Simulation summary

CsNbMo2S6 (Pmm2) by r2SCAN+rVV10 → net spin moment 0.00 μB/atom
S2 Te1 (C2) by r2SCAN+rVV10 → density ρ 3.86 g/cm^3, cohesive energy per atom 2.85 eV per atom
Cr3CN2 (R-3m) by GGA-PBE → net spin moment 0.00 μB/atom
zinc blende BAs by r2SCAN+rVV10 → net spin moment 0.00 μB/atom
6H-RbMgH3 by HSE06 hybrid DFT → computed minimum vertical gap between the valence and conduction bands 4.03 eV
rhombohedral BiAlO3 (R3c) by HSE06 hybrid DFT → computed minimum vertical gap between the valence and conduction bands 4.08 eV
Cs2NaTlF6 (Fm-3m) by r2SCAN meta-GGA → mean sound velocity (Debye average) 2.17 km s⁻¹, maximum sound velocity over all directions 3.51 km s⁻¹, minimum acoustic velocity v_min over all propagation directions 1.93 km s⁻¹, polycrystalline acoustic impedance 19.4 MRayl, minimum lattice thermal conductivity at 300 K (Cahill model) 0.57 W/m·K
Ba1 Cu1 S3 Sc1 (Cmcm) by HSE06 hybrid DFT → computed minimum vertical gap between the valence and conduction bands 2.04 eV, density ρ 4.43 g/cm^3 [experiment: band gap 2.06 eV (powder, diffuse reflection spectroscopy)]